First-principles data

At the PET-OMAD-S (machine-learned potential) level, ilmenite-type zinc metasilicate (R-3) shows a shear modulus (Hill average) of 69.87 GPa, a Young's modulus (Hill average) of 187.8 GPa, an elastic constant C11 of 421.1 GPa, an elastic constant C12 of 158.9 GPa, an elastic constant C13 of 96.36 GPa and an elastic constant C33 of 303.5 GPa.

At the r²SCAN level, hexagonal yttrium disilicide shows a density of 4.199 g/cm³, a mean distance to the nearest neighbour of 2.596 Å, a lattice constant a of 4.073 Å, a lattice constant c of 3.994 Å and a mean distance from the Si site to its 3 nearest neighbours of 2.351 Å. Experimentally, YSi2 (P6/mmm) has a density of 4.265 g/cm³ (hexagonal, X-ray) and a = 3.85, c = 4.14 Å (diffraction).

According to r²SCAN, tetragonal LaC2 (I4/mmm) (-1.2% biaxial strain in the (001) plane) has a volume of 17 Å³/atom. Measurements on unstrained LaC2 (I4/mmm) find a volume of 16.95 Å³/atom (diffraction).

At the PBEsol level, trigonal CaGaGeH (P3m1) shows a computed band gap of 0.3 eV.

According to PBEsol, tetragonal CaIrSi3 (I4mm) has a density of states within about 0.2 eV of the Fermi level of 0.374 states/eV per atom, a shear modulus (Hill average) of 46.56 GPa, a Young's modulus (Hill average) of 123.7 GPa, an elastic constant C11 of 157.7 GPa, an elastic constant C12 of 87.84 GPa and an elastic constant C13 of 97.42 GPa.

According to PBE, AlB2-type molybdenum diboride (under an applied pressure of 15 GPa) has a volume of 8 Å³/atom. When MoB2 (P6/mmm) at ambient pressure is measured, the volume is 8.14 Å³/atom (diffraction).

At the PBEsol level, wurtzite AlN (P63mc) (at 2 GPa) shows a lattice constant a of 3.103 Å, a lattice constant c of 4.964 Å, a density of 3.288 g/cm³, a mean distance to the nearest neighbour of 1.885 Å, a shortest distance from N to its first shell of neighbours of 1.885 Å and a longest distance from N to its first shell of neighbours of 1.897 Å. Measurements on AlN (hexagonal, P63mc) at ambient pressure find a density of 3.25 g/cm³ (293 K). Measurements on AlN (wurtzite, P63mc) at ambient pressure find a = 3.111, c = 4.978 Å (298 K).

According to r²SCAN, tetragonal ZrTa2C3 (I4/mmm) has a formation energy of -0.8 eV/atom.